Compound & Symmetry & System & Functional & Remark & Result & experimental value \\
\hline
SnOsS (100) & Pmn21, #31 & slab thickness = 4.6 Å & PBE & doubtful: it includes the strain energy of another functional's geometry & surface energy per unit area 1.30 J m-2 & - \\
ordered CsMg0.5Cd0.5Br3 & P-3m1, #164 & - & PET-OMat-S (machine-learned potential) & - & average volume per atom 36.4 Å³/atom & - \\
AuMg3 & P63/mmc, #194 & - & PBE & - & average volume per atom 20.5 Å³/atom & volume = 19.72 Å³/atom (diffraction) \\
2H-SiC & P63mc & (10-10) surface, 5.4 Å film, hydrogen-capped & PET-OMat-S (machine-learned potential) & - & surface formation energy with respect to the bulk and H2 molecules -0.158 J m-2 & - \\
Sn2HfS5Se & P3m1, #156 & substitutional P on the Se site, site fraction 1/4 & PBE+D3(BJ) & doubtful: the moment doesn't fit the electron count, so bands are partly filled on this k-mesh & total spin magnetic moment of the cell 0.778 Bohr magnetons; maximum spin magnetic moment on a single atom 0.203 Bohr magnetons & - \\
Na6SbBi & P-6m2, #187 & - & PBEsol & - & average volume per atom 29.6 Å³/atom & - \\
Zn3SSeTe & P3m1, #156 & neutral Te-on-Se antisite, 24-atom supercell, referenced to the pure elements & PET-OMat-S (machine-learned potential) & - & defect formation energy 0.59 eV & - \\
beta-GaInO3 & - & - & HSE06@PBE & - & calculated smallest direct gap 3.410 eV & band gap = 3.3 eV (β-Ga2O3 type, approximate) \\